compound, space group, system, method, result, experiment
Y2ScGaN4, I-4m2, -, DFT (PBEsol), lowest photon energy hν with α ≥ 10 μm⁻¹ 1.569 eV; power reflection coefficient at 589 nm 33.90 %; n at 589 nm 3.594; k at 589 nm 0.801; n at 193 nm 2.405; k at 193 nm 1.527, -
monoclinic GeSn₃Te₄, P2/c, -, DFT-LDA, lowest photon energy hν with α ≥ 10 μm⁻¹ 0.733 eV; power reflection coefficient at 589 nm 73.09 %; n at 589 nm 3.289; k at 589 nm 5.522; n at 193 nm 1.327; k at 193 nm 1.887, -
orthorhombic BaCu₃InS₄, Ama2, -, vdW-DF2, lowest photon energy hν with α ≥ 10 μm⁻¹ 2.003 eV; power reflection coefficient at 589 nm 29.14 %; n at 589 nm 3.241; k at 589 nm 0.555; n at 193 nm 2.060; k at 193 nm 1.727, -
trigonal GeO₆TaY, P312, -1% biaxial strain in the (0001) plane, HSE06 hybrid DFT, lowest photon energy hν with α ≥ 10 μm⁻¹ 5.856 eV; power reflection coefficient at 589 nm 10.94 %; n at 589 nm 1.989; k at 589 nm 0.000; n at 193 nm 2.764; k at 193 nm 0.703, -
alpha-carbon monoxide, P2₁3, -3.6% uniaxial strain along [001], DD-RSH-CAM, lowest photon energy hν with α ≥ 10 μm⁻¹ 12.95 eV; power reflection coefficient at 589 nm 1.554 %; n at 589 nm 1.285; k at 589 nm 0.000; n at 193 nm 1.316; k at 193 nm 0.000, "CO (P213): refractive index = 1.3 (film, at 632.8 nm, 20 K, laser interferometry)"
Cs2AuRhF6, Fm-3m, -, HSE06 hybrid DFT, lowest photon energy hν with α ≥ 10 μm⁻¹ 3.542 eV; power reflection coefficient at 589 nm 7.316 %; n at 589 nm 1.742; k at 589 nm 0.000; n at 193 nm 1.743; k at 193 nm 0.128, -
CaSnO3, R-3, -, BEEF-vdW, lowest photon energy hν with α ≥ 10 μm⁻¹ 4.211 eV; power reflection coefficient at 589 nm 11.27 %; n at 589 nm 2.010; k at 589 nm 0.000; n at 193 nm 2.276; k at 193 nm 0.476, -
rhombohedral Hf₂PtS₆, R3̄, at 2 GPa, OFR2, lowest photon energy hν with α ≥ 10 μm⁻¹ 1.619 eV; power reflection coefficient at 589 nm 36.66 %; n at 193 nm 2.119; k at 193 nm 1.585, -
cubic AsF₆K₂Rb, Fm3̄m, -, r2SCAN meta-GGA, lowest photon energy hν with α ≥ 10 μm⁻¹ 4.634 eV; power reflection coefficient at 589 nm 4.674 %; n at 589 nm 1.552; k at 589 nm 0.000; n at 193 nm 1.233; k at 193 nm 0.049, -
hexagonal Mg₃S₂Se, P6₃mc, at 2 GPa, TM, lowest photon energy hν with α ≥ 10 μm⁻¹ 4.671 eV; power reflection coefficient at 589 nm 14.46 %; n at 589 nm 2.227; k at 589 nm 0.000; n at 193 nm 2.249; k at 193 nm 1.632, -
cubic xenon, Im3̄m, at 1 GPa, r2SCAN+D4, lowest photon energy hν with α ≥ 10 μm⁻¹ 7.783 eV; power reflection coefficient at 589 nm 5.410 %; n at 589 nm 1.606; k at 589 nm 0.000; n at 193 nm 1.876; k at 193 nm 0.000, "Xe (solid, Fm-3m) at ambient pressure: refractive index = 1.485 (at 589 nm, 80 K)"
monoclinic Br₂Pb₃Te₂, C2/m, +1.5% biaxial strain in the (001) plane, r2SCAN0, lowest photon energy hν with α ≥ 10 μm⁻¹ 2.943 eV; power reflection coefficient at 589 nm 26.86 %; n at 589 nm 3.152; k at 589 nm 0.000; n at 193 nm 0.971; k at 193 nm 1.883, -
CdI3, C2, -, r2SCAN+rVV10, lowest photon energy hν with α ≥ 10 μm⁻¹ 2.503 eV; power reflection coefficient at 589 nm 20.81 %; n at 589 nm 2.677; k at 589 nm 0.004; n at 193 nm 2.066; k at 193 nm 0.925, -
ZnBi2O6, Pnnm, on the lattice of NiBi2O6, HSE06 hybrid DFT, lowest photon energy hν with α ≥ 10 μm⁻¹ 1.304 eV; power reflection coefficient at 589 nm 27.57 %; n at 589 nm 2.795; k at 589 nm 1.016; n at 193 nm 1.642; k at 193 nm 0.755, -
β-stannous sulfide, -, -1.6% uniaxial strain along [010], HSEsol, lowest photon energy hν with α ≥ 10 μm⁻¹ 1.502 eV; power reflection coefficient at 589 nm 48.59 %; n at 589 nm 5.109; k at 589 nm 1.561; n at 193 nm 1.368; k at 193 nm 2.197, "unstrained SnS (orthorhombic): refractive index = 3.6 (single crystal, infrared, extrapolated to zero wavelength, excluding lattice and free-carrier parts, infrared reflection)"
trigonal Ca₂H₂O₃, P3̄m1, -1.6% uniaxial strain along [11-20], rev-vdW-DF2, lowest photon energy hν with α ≥ 10 μm⁻¹ 5.006 eV; power reflection coefficient at 589 nm 8.305 %; n at 589 nm 1.810; k at 589 nm 0.000; n at 193 nm 1.893; k at 193 nm 0.438, -